First-principles data

PBEsol gives rhombohedral NiS (+1% biaxial strain parallel to (0001)) a calculated electronic band gap of 0.00 eV. As measured, unstrained NiS (hexagonal NiAs-type, low-temperature phase, P63/mmc) has a band gap of 0.15 eV (single crystal, optical reflectivity).